DFT results

rhombohedral MgO2Zn (space group R3m, No. 160), +0.75% uniaxial strain along [11-20]; PBE+D3(BJ)+U; calculated energy band gap 2.36 eV; vs observed: Mg0.5Zn0.5O (alloy): band gap 4.5 eV (film, metastable solid solution)
trigonal AlGaN3Sc (space group P3m1, No. 156); DFT (PBEsol); calculated energy band gap 1.27 eV
antifluorite Na2Se (space group Fm-3m, No. 225), -1% biaxial strain in the (110) plane; r2SCAN meta-GGA; calculated energy band gap 2.68 eV
FLi, at 3 GPa; PBE+D3(BJ); calculated energy band gap 9.71 eV; vs observed: FLi (Fm-3m) at ambient pressure: band gap 13.6 eV (direct, at zone centre)
InP; GW (G0W0@PBE); calculated energy band gap 1.20 eV; vs observed: band gap 1.35 eV (sphalerite, at Γ)
CoB (space group Pm-3m); LAK; calculated energy band gap 0.00 eV; vs observed: CoB (Pnma): band gap 0 eV (a metal, no gap)
bromellite (BeO); HSE03; calculated energy band gap 9.25 eV; vs observed: band gap 10.63 eV (wurtzite, 77 K, direct)
antifluorite Na2S; HSE06@PBE; calculated energy band gap 3.47 eV
wurtzite BeSe (space group P63mc); HSE06@PBE; calculated energy band gap 4.02 eV; vs observed: BeSe (F-43m): band gap 4.2 eV
LiZnP (space group F-43m); HSE06 hybrid DFT; calculated energy band gap 1.93 eV; vs observed: band gap 2.04 eV (optical measurement at room temperature)
hexagonal La2O3, at 2 GPa; DFT-LDA; calculated energy band gap 3.72 eV; vs observed: La2O3 (P-3m1) at ambient pressure: band gap 5.5 eV
tetragonal B2NP (space group P-4m2, No. 115), +1% uniaxial strain along [001]; DFT (PBEsol); calculated energy band gap 0.33 eV
cubic Hg4SSe3 (space group P-43m, No. 215); HSE06 hybrid DFT; calculated energy band gap 0.00 eV
rocksalt CZr (space group Fm-3m, No. 225), +2.25% shear strain between [110] and [001]; r2SCAN meta-GGA; calculated energy band gap 0.00 eV
rocksalt CHf (space group Fm-3m, No. 225), -0.5% biaxial strain in the (110) plane; r2SCAN meta-GGA; calculated energy band gap 0.00 eV
AsGa; GLLB-SC; calculated energy band gap 1.01 eV; vs observed: band gap 1.4 eV (cubic, 298 K)
CsCl-type AgCd, +1.2% uniaxial strain along [111]; rev-vdW-DF2; calculated energy band gap 0.00 eV; vs observed: unstrained AgCd (Pm-3m): band gap 0 eV (metallic, no gap)
cubic AgCl6Cs2Sb; PBE0@PBE; calculated energy band gap 2.98 eV
rhombohedral NaSe2Y (space group R-3m, No. 166), -1.6% biaxial strain in the (0001) plane; HSE06@PBE; calculated energy band gap 2.62 eV
trigonal O2SY2; HSE06@PBE; calculated energy band gap 4.20 eV; vs observed: band gap 4.7 eV
3C-CSi; PBE0@PBE; calculated energy band gap 2.89 eV; vs observed: band gap 2.2 eV (β (cubic, diamond-type))
rock-salt NaBr (space group Fm-3m), -1% biaxial strain in the (110) plane; DFT (PBEsol); calculated energy band gap 4.05 eV; vs observed: unstrained NaBr (NaCl structure, Fm-3m): band gap 7.5 eV (approximate value)
stishovite (O2Si) (space group P42/mnm, No. 136), -3.6% uniaxial strain along [110]; GW (G0W0@PBE); calculated energy band gap 8.43 eV; vs observed: unstrained O2Si (P42/mnm): optical gap 8.75 eV (single crystal, 290 K, optical absorption threshold)
zinc-blende CdS (space group F-43m); HSE06 hybrid DFT; calculated energy band gap 2.19 eV; vs observed: band gap 2.53 eV (zincblende, 0 K, direct)